Simulation summary

Crystal	Symmetry	Theory	Result	expt.
Cl2 N3 Sc1	P-1	r²SCAN+rVV10	lowest optical phonon frequency 94 1/cm; maximum phonon frequency ω_max at Γ (with NAC) 2321 1/cm; total bandwidth of hyperbolic dispersion 359 1/cm; wavenumber of the lowest infrared-active vibration 123 1/cm	-
RbNaNb2O6	Amm2	r2SCAN	ΔEf -2.7 eV per atom	-
Zr₃Ir₃BeP₂ (zirconium iridium beryllium phosphide)	P-62m	r2SCAN	net magnetic moment μ 0.0 μ_B/atom	-
WSe₄ (tungsten selenide)	Cm	HSE06	calculated Eg (direct) 1.76 eV	-
berlinite (AlPO4)	P3121	r²SCAN+rVV10	net magnetic moment μ 0.0 μ_B/atom	-
beta-SbO₂	-	HSE06	calculated energy band gap 3.6 eV	SbO2 (Pna21): band gap = 3.26 eV (powder, UV-vis absorption at room temperature)
CaBrCl	Pca21	r²SCAN+rVV10, at 0 K, by one route	Ps 21.6 μC cm⁻²	-
O17 P8	Pm	r²SCAN+rVV10	ΔEf -2.0 eV per atom	-
In-Sn compound In₄Sn	R-3m	r²SCAN+rVV10	V/N 26 Å³ per atom	-
Y2ThSbO4	P4/mmm	r²SCAN+rVV10	volumetric mass density 6.99 g/cc; energy relative to competing phases 21 meV/atom; cohesive energy Ec 7.11 eV per atom; N(EF) 0.08 per eV per atom	-
In1 O14 P4 Sb1	Pna2₁	r²SCAN, of the electrons alone, at long wavelengths	linear birefringence 0.009; optical refractive index 1.667	-
Hf-Pt compound HfPt₂	I4/mmm	r2SCAN	width of the spectral range with hyperbolic behavior 0.00 eV; metric chroma (C*) 4; color coordinate L* 68; CIE a* 3; CIELAB b* -2; minimum plasma energy over polarizations 4.52 eV	-
αII-VO(PO₄)	-	r2SCAN	calculated energy band gap 2.3 eV	-
Ti-Al compound Ti₂Al	I4/mmm	r2SCAN	volumetric mass density 4.10 g/cc; energy relative to competing phases 48 meV/atom; cohesive energy Ec 4.62 eV per atom; N(EF) 0.52 per eV per atom	-
Hg3SiSe2F6	P-3m1	r²SCAN+D4	calculated energy band gap 3.7 eV	-
Cl1 F1 I1 Rb1	P2₁/m	r²SCAN+rVV10	ΔEf -1.7 eV per atom	-